Computed values

Q: What does optB88-vdW give for Va_B^0 (site 2 of 2) in ScTaB4 [No. 47] (24-atom simulation cell)?
A: The N(E) within ~0.4 eV of EF is 0.212 states/eV per atom.

Q: What does PBE give for Ga_Zn (site 3 of 4) in CdZn4S4Te [No. 160] (25% Ga doping)?
A: The unit-cell parameter a is 4.094 Å, the lattice parameter c is 49.31 Å, the mean dopant-site bond length (CN = 4) is 2.434 Å and the atomic volume change ΔΩ/Ω0 is 4.081 %.

Task: estimate the SCAN result for Co2Ni2HfZrSi4 [C222] (remark: doubtful: it includes the strain energy of another functional's geometry).
Answer: ΔHf -0.79 eV atom⁻¹

Q: What does PET-OMAD-S (machine-learned potential) give for TaW [No. 65]?
A: The mean atomic volume is 16.5 Å³ per atom.

Q: What does LDA give for ScGe2SbS5 [No. 156]?
A: The hole effective mass (harmonic mean over directions) is 0.575 m0.

Q: What does PBE give for a (11-20)-oriented film of SrPbCl4 (approx. thickness: 8 Å, orientation: {110} (parent cubic basis), substitution: Hg for outermost Pb)?
A: The electron affinity is 4.10 eV.

Q: What does PET-OMat-S (machine-learned potential) give for Rb2PdC2 [P-3m1]?
A: The mean atomic volume is 27.4 Å³ per atom.
In the lab, it shows a volume of 26.30 Å³/atom (diffraction).

Q: What does r²SCAN give for Zr_Lu in rock salt lutetium monosulfide (1 of 16 replaced)?
A: The N(E) within ~0.4 eV of EF is 0.390 states/eV per atom.